Simulation summary

O'3-NaNiO$_2$ [C2/m, #12] (-3.6% (001) biaxial strain, out-of-plane dimension fixed) was studied in r2SCAN, where its maximum local spin moment equals 0.815 μB, its E$_{strained}$ − E$_{unstrained}$ equals 32.31 meV/atom and its mean in-plane stress σ$_∥$ (positive = tensile) equals -15.80 GPa. As measured, unstrained NaNiO2 (monoclinic Jahn-Teller distorted layered structure, C2/m) has an ordered moment of 1 μB (powder, for Ni, neutron diffraction).

orthorhombic TiVO$_4$ [Imm2, #44] was studied in HSE03, where its maximum local spin moment equals 0.811 μB.

rhombohedral Cr$_3$MnSi$_4$ [R3, #146] was studied in PBE (remark: doubtful), where its maximum local spin moment equals 1.018 μB.

Within PBEsol, LaMnPO [P4/nmm] (at 4 GPa) (remark: doubtful) is found to have a maximum local spin moment of 1.051 μB. When LaMnPO (ZrCuSiAs type tetragonal, P4/nmm) at ambient pressure is measured, the ordered moment is 3.28 μB (powder, for Mn, neutron diffraction).

NiAs-type CrTe [P6$_3$/mmc, #194] (ferromagnetic order) was studied in PBE, where its maximum local spin moment equals 3.632 μB. When CrTe (NiAs type, P63/mmc) is measured, the ordered moment is 2.45 μB (for Cr).

Within PBE+U, hexagonal Na$_3$Li$_3$CoO$_4$ [P6$_3$mc, #186] is found to have a maximum local spin moment of 2.580 μB.

cubic Sr$_3$Mn$_4$Al$_4$ [I$\bar{4}$3m, #217] was studied in PBE, where its maximum local spin moment equals 2.710 μB.

tetragonal Cr$_2$MoO$_9$ [P4/mmm, #123] was studied in revPBE, where its maximum local spin moment equals 0.296 μB.